compound; symmetry; case; functional; remark; theoretical band-gap energy [eV]; measured
MgSiO3; P21/m; -; GW (G0W0 from r²SCAN); -; 8.18; MgSiO3 (enstatite, Pbca): band gap 8.8 eV (300 K, normal-incidence specular reflectance)
rhombohedral CdInSbSe; R3m; -; revM11; -; 4.36; -
tetragonal CaCdZn2Te4; P-4m2; -; LDA; -; 0.89; -
2H-CrS2; P63/mmc; -; PBEsol+DMFT; -; 0.35; -
trigonal Zn3ZrTi2N6; P31m; -; HSE06; -; 2.52; -
L12 TiCo3; Pm-3m; -1.2% biaxial strain in the (111) plane; PBEsol+DMFT; -; 0.00; -
Mg3GeS4; I-42m; on the lattice of Mg3GeSe4; DD-r²SCANH; -; 2.99; -
Pd5Sn7; I4mm; -4.5% uniaxial strain along [100]; HSE06; -; 0.00; -
rhombohedral ordered InP0.2Sb0.8; R3m; under biaxial strain of +3% in the (0001) plane; HSE06; doubtful: the gap is so narrow that the bands may be crossed or inverted; 0.14; -
orthorhombic IrB; Immm; -; HISS; -; 0.00; -
hexagonal TaNi6In; P-6m2; -; LDA; -; 0.00; -
monoclinic MgGeO3; P21/m; under biaxial strain of +2.4% in the (001) plane; HISS; -; 6.10; unstrained MgGeO3 (Pbca): optical gap 5.68 eV (polycrystal, 295 K, diffuse reflectance)
triclinic Ag2HgSnS2TeSe; P1; -; r²SCANh; -; 0.54; -
SrSnF6; R-3; -; HSE06; -; 7.55; -
hexagonal LuRu3B2; P6/mmm; -; HSE06; -; 0.00; band gap 0 eV (a metal, no gap)
monoclinic Na2Li2SnO4; C2/m; -; CAM-B3LYP; -; 6.87; -
Mg3S2Se; Immm; -; HSE06; -; 3.24; -
CuGa2AsS2; I-4m2; -2% uniaxial strain along [100]; HISS; -; 1.70; -
orthorhombic YbAg2Si2; Fmmm; -; HSE06; -; 0.00; -
trigonal Hf2PtSSe5; P3m1; under 4 GPa; MN15-L; doubtful: so small a gap may close between the k-points; 0.03; -
cubic NaAu3ZrTe4; P-43m; -; PBEsol; -; 0.55; -
rhombohedral HgGa4P4S; R3m; -; HSE06; -; 2.12; -
monoclinic Na2MgSnTe4; P2/m; -; HSE06; -; 0.00; -
tetragonal Pd5InAs; P4/mmm; -; HISS; -; 0.00; -
triclinic MgGaAlSeS2Te; P1; under biaxial strain of -1.6% in the (001) plane; HSE12; -; 3.26; -
trigonal GeAlSbSe; P3m1; -; HSE06+D3(BJ); -; 0.94; -
SrMgO2; P3121; -; HSE06; -; 4.81; -
rhombohedral Mg3AlGaSe6; R3m; -; r²SCAN+D3(BJ); -; 0.27; -
tetragonal Ag4CuSi; P4/mmm; -; r²SCAN+SOC; -; 0.00; -
triclinic CsAuSe2O8; P-1; -; HSE06; -; 3.62; -
TiTeSe2S2; P-1; -; HSE06+D3(BJ); -; 0.23; -
NaLaLi2Cl6; R3; -; r²SCAN0+SOC; -; 7.54; -